Calculated properties

r2SCAN+U+rVV10 run on CsYNiCl₆ (P312, #149) finished: site moments (Ni) = 1.69 μB, site moments (Cl) = 0.04 μB
r²SCAN run on W₃MnB₄ (Pmm2, #25) finished: site moments (Mn) = 2.52 μB
r2SCAN+U run on K₂PaV₂O₇ (C2/m, #12) finished: site moments (Pa) = 0.11 μB, site moments (V) = 1.06 μB
r²SCAN run on ZrNb₂Co₉ (R3̄m, #166) finished: site moments (Zr) = -0.41 μB, site moments (Nb) = 0.05 μB
r2SCAN+U run on Na₂BaFeV₂O₈ (C2/m, #12) finished: site moments (Fe) = 3.46 μB, site moments (V) = 0.04 μB
r²SCAN run on Na₄LiCe₃S₈ (R3̄m, #166) finished: site moments (Ce) = 0.39 μB
r2SCAN+U run on melilite-type K₂CoV₂O₇ finished: site moments (Co) = 2.50 μB
r²SCAN run on Sr2YIrO6 (Fm-3m) finished: site moments (Ir) = 0.86 μB, site moments (O) = 0.12 μB
r²SCAN run on bcc cobalt finished: site moments (Co) = 2.03 μB [observed: Co (Im-3m): ordered moment = 1.7 μB (film, for Co)]
r²SCAN run on HfZrCoNi (F4̄3m, #216) finished: site moments (Hf) = -0.17 μB, site moments (Zr) = -0.19 μB, site moments (Co) = 1.44 μB, site moments (Ni) = -0.42 μB
r²SCAN run on Nb₃Co₈Pt (P3m1, #156) finished: site moments (Pt) = 0.13 μB
r²SCAN run on Ba₂SrCaRh (P4/mmm, #123) finished: site moments (Sr) = 0.11 μB, site moments (Rh) = 0.05 μB
r²SCAN run on Ni₁₄AlP (P4/mmm, #123) finished: site moments (Al) = -0.04 μB
r2SCAN+U run on MnIn₂SbO₈ (Cmmm, #65) finished: site moments (Mn) = 2.58 μB
r²SCAN run on Hf₃MnFe₈ (R3m, #160) finished: site moments (Mn) = 3.65 μB
r2SCAN+rVV10 run on La6ZnBi2 (P-62m) finished: site moments (Zn) = -0.07 μB